Computed values

PBE gives a (10-10)-oriented NaBaP surface (P-62m) (13.6 Å film) a calculated band gap of 0.58 eV.
HSE06 predicts that ScAlN2 (C2/m) has a calculated band gap of 1.95 eV.
In the lab, bulk Sb2SeTe2 (alloy, R-3m) shows a band gap of 0.38 eV (4.2 K, infrared transmission). PBE+D3(BJ) predicts that an atomically thin sheet of Sb₂SeTe₂ (R3m) (2 layers) has a calculated band gap of 0.36 eV.
AM05 predicts that Ge₂InSbTe₅ (Cm) has a calculated band gap of 0.27 eV.
HSE06 gives a (110) film of TaTe4 (about 9 Å thick) a calculated band gap of 0.00 eV.
HSE06 gives a (110)-oriented rocksalt barium monotelluride surface (Fm-3m) (5.0 Å film) a calculated band gap of 3.14 eV.
BLYP+D3 gives a (010)-oriented BaGa₂As₂ surface (P2₁/c) (14.8 Å film) a calculated band gap of 0.96 eV.
HSE06 predicts that ScSnGeSbS₅ (P3m1) has a calculated band gap of 0.92 eV.
Measurements on WSSe (R3m) find an optical gap of 1.77 eV (film, 1 layer, 295 K, micro-photoluminescence peak). PBE+rVV10L predicts that a sheet of WSSe (R3m) (1 layer) has a calculated band gap of 1.78 eV.
PBE0 predicts that a (001)-oriented cotunnite-type thorium disulphide surface (4.3 Å film) has a calculated band gap of 4.83 eV.
Measurements on bulk MoO3 (α, orthorhombic) find a band gap of 3.0 eV (bulk, approximate value). HSE06@PBE predicts that an atomically thin sheet of molybdic anhydride-II (P2₁/m) (2 layers) has a calculated band gap of 3.28 eV.
HSE06 gives an atomically thin sheet of Mo₂Se₃S a calculated band gap of 2.21 eV.
HSE06@PBE predicts that CaMgRh₄O₈ (F-43m) has a calculated band gap of 2.84 eV.
LDA predicts that a sheet of SnGeSSe (Pmc21) (1 layer) has a calculated band gap of 0.87 eV.
HSE06 predicts that Cd₂STe (P3m1) has a calculated band gap of 0.97 eV.
In the lab, Rb2SnCl6 (Fm-3m) shows an optical gap of 4.42 eV (powder, diffuse reflectance). GW (G₀W₀@PBE) predicts that vacancy-ordered double perovskite rubidium hexachlorostannate(IV) has a calculated band gap of 5.01 eV.
PW91 gives a (11-20)-oriented Pb₂SnS₂Se surface (P3m1) (8.5 Å film) a calculated band gap of 1.10 eV.
PBEsol gives a (10-10) surface slab of Sc₂AlN₃ (about 8 Å thick ({211} on the underlying cubic axes)) a calculated band gap of 0.74 eV.
In experiments on BiI3 (6-layer polytype, R-3), the band gap is 2.8 eV (film, 1 layer, scanning tunnelling spectroscopy). LDA (VWN) predicts that an atomically thin sheet of BiI₃ (bismuth(III) iodide) (P-31m) (1 layer) has a calculated band gap of 2.44 eV.
r2SCAN predicts that Sr₂CaHg₃ (P-3m1) has a calculated band gap of 0.00 eV.
When CdSe (F-43m) is measured, the band gap is 1.7 eV (sphalerite, 300 K, direct). LDA predicts that zinc-blende CdSe (F-43m) has a calculated band gap of 0.32 eV.
PBE gives a (010)-oriented Sn₂Ge₃Se₂Te₃ surface (Cm) (6.3 Å film) a calculated band gap of 0.24 eV.
r2SCAN+rVV10 gives a (100)-oriented TiAl₄ surface (C2/m) (7.2 Å film) a calculated band gap of 0.00 eV.
When bulk SnO2 (P42/mnm) is measured, the band gap is 3.6 eV (300 K, optical). PW91 predicts that a (100)-oriented tetragonal rutile tin(IV) oxide surface (4.8 Å film) has a calculated band gap of 1.89 eV.